First-principles data

Q: What does HSE06 give for CdZn3Te2Se2 [Pmm2]?
A: The highest zone-centre vibration of the computed cell is 205.9 cm⁻¹ and the energy of mixing from CdZn3Se4 and CdZn3Te4 in the Pmm2 structure is 19.22 meV/atom.

Q: What does LDA give for lithium aluminum telluride [I-42d]?
A: The highest zone-centre vibration of the computed cell is 354.7 cm⁻¹.

Q: What does r2SCAN give for hafnium germanate [I41/amd]?
A: The highest zone-centre vibration of the computed cell is 921.5 cm⁻¹.

Q: What does r2SCAN give for AgAlMgTe3 [Cm]?
A: The highest zone-centre vibration of the computed cell is 331.2 cm⁻¹ and the hole mass (harmonic mean over directions) is 0.661 m_e.

Q: What does EAM (force field) give for Al3FeTiZr [R3m] (remark: doubtful: it relaxed to a cell whose proportions differ from the given one's by over 8%)?
A: The highest zone-centre vibration of the computed cell is 438.4 cm⁻¹ and the energy of mixing from Zr2FeAl3 and Ti2FeAl3 in the R-3m structure is -16.40 meV/atom.

Task: estimate the rVV10 result for InAlTe3 [C2/m].
Answer: highest zone-centre vibration of the computed cell 306.1 cm⁻¹

Q: What does PET-OMat-S (machine-learned potential) give for mercury selenide [P42/mnm]?
A: The highest zone-centre vibration of the computed cell is 164.3 cm⁻¹.

Task: estimate the PBEsol result for SSeTeZn3 [Cc].
Answer: highest zone-centre vibration of the computed cell 298.9 cm⁻¹, energy of mixing from Zn3SSe2 and Zn3STe2 in the Cc structure 7.771 meV/atom and hole mass (harmonic mean over directions) 0.262 m_e

Task: estimate the r2SCAN result for AlLiMgZn3 [R3m].
Answer: highest zone-centre vibration of the computed cell 376.9 cm⁻¹ and energy of mixing from Mg2Zn3Al and Li2Zn3Al in the R-3m structure -20.70 meV/atom

Task: estimate the SevenNet-l3i5 (machine-learned potential) result for InPSc2Y [P4/mmm].
Answer: highest zone-centre vibration of the computed cell 489.0 cm⁻¹

As measured, unstrained CaCoOS (P63mc) has an ordered moment of 2.72 μB (for Co, 8 K, neutron powder diffraction).
Task: estimate the HSE06 result for CaCoOS [Cmc21] (shear strain of +3% between the [010] and [100] directions).
Answer: highest zone-centre vibration of the computed cell 654.7 cm⁻¹, largest spin moment on one atom 2.443 μB, energy relative to the unstrained cell 1.840 meV/atom and shear stress 1.148 GPa

Task: estimate the HSE06 result for calcium disilicide [P4332].
Answer: highest zone-centre vibration of the computed cell 461.0 cm⁻¹

Task: estimate the MACE-MPA-0 (machine-learned potential) result for magnesium sulfide [F-43m].
Answer: highest zone-centre vibration of the computed cell 304.8 cm⁻¹

Q: What does r2SCAN give for Mg2SO [Cmmm]?
A: The highest zone-centre vibration of the computed cell is 549.1 cm⁻¹ and the energy of mixing from MgS and MgO in the P42/mnm structure is 73.84 meV/atom.

Q: What does LDA give for ordered Rb0.5Na0.5Br [P4/nmm]?
A: The highest zone-centre vibration of the computed cell is 235.5 cm⁻¹.

Q: What does GAM give for RbTlPdF3Br [Pm]?
A: The highest zone-centre vibration of the computed cell is 437.2 cm⁻¹ and the energy of mixing from Rb2PdF3Br and Tl2PdF3Br in the Amm2 structure is -0.723 meV/atom.

Q: What does r2SCAN+D4 give for magnesium nitride [R-3c]?
A: The highest zone-centre vibration of the computed cell is 572.1 cm⁻¹.

Task: estimate the LDA result for O4SnTi [I41md].
Answer: highest zone-centre vibration of the computed cell 780.9 cm⁻¹ and energy of mixing from SnO2 and TiO2 in the P42/mnm structure 48.76 meV/atom

Task: estimate the PET-MAD-S 1.6 (machine-learned potential) result for Pd3Si2Ta [P4/mmm].
Answer: highest zone-centre vibration of the computed cell 287.7 cm⁻¹

Task: estimate the SevenNet-0 (machine-learned potential) result for CoNi2MgC [P4/mmm].
Answer: highest zone-centre vibration of the computed cell 589.7 cm⁻¹ and energy of mixing from Co3MgC and Ni3MgC in the Pm-3m structure 20.43 meV/atom

Task: estimate the r2SCAN result for BrI5K2LiSc [Cm].
Answer: highest zone-centre vibration of the computed cell 235.0 cm⁻¹ and energy of mixing from K2LiScBr6 and K2LiScI6 in the I4/m structure 2.456 meV/atom

Q: What does PBEsol give for CdMg2Se3 [Cc]?
A: The highest zone-centre vibration of the computed cell is 293.0 cm⁻¹.

Task: estimate the r2SCAN result for BiK2S2Se2Y [P2/m].
Answer: highest zone-centre vibration of the computed cell 241.0 cm⁻¹ and energy of mixing from K2YBiS4 and K2YBiSe4 in the P2/m structure 4.769 meV/atom

Q: What does PET-OMat-S (machine-learned potential) give for CdMgSe3Zn [Cm]?
A: The highest zone-centre vibration of the computed cell is 295.2 cm⁻¹.

Q: What does PET-MAD-S 1.6+D3(BJ) (machine-learned potential) give for PbCd4Se5 [Imm2]?
A: The highest zone-centre vibration of the computed cell is 189.4 cm⁻¹.

Task: estimate the r2SCAN+D3(BJ) result for ordered Mo0.5W0.5Se0.5S1.5 [Cm].
Answer: highest zone-centre vibration of the computed cell 457.5 cm⁻¹ and energy of mixing from MoWSe4 and MoWS4 in the P-6m2 structure 1.942 meV/atom

Q: What does SG4 give for KAlS2 [Ama2]?
A: The highest zone-centre vibration of the computed cell is 534.0 cm⁻¹.

Task: estimate the r2SCAN+D3(BJ) result for Sc4SeS3Cl4 [Fmm2].
Answer: highest zone-centre vibration of the computed cell 342.7 cm⁻¹ and energy of mixing from ScSCl and ScSeCl in the Pmmn structure 3.816 meV/atom

Q: What does vdW-DF2 give for BaSrHf2O6 [R3]?
A: The highest zone-centre vibration of the computed cell is 635.9 cm⁻¹.

Q: What does PET-OMat-S (machine-learned potential) give for Cu3Sn [Pm-3m]?
A: The highest zone-centre vibration of the computed cell is 202.5 cm⁻¹.

Q: What does r2SCAN give for K2TlIn3Br6 [C2]?
A: The highest zone-centre vibration of the computed cell is 126.8 cm⁻¹ and the energy of mixing from KTl2Br3 and KIn2Br3 in the Immm structure is 0.054 meV/atom.

Q: What does r2SCAN+D4 give for ordered Zn0.5Cd0.5Te [Pmc21]?
A: The highest zone-centre vibration of the computed cell is 179.5 cm⁻¹.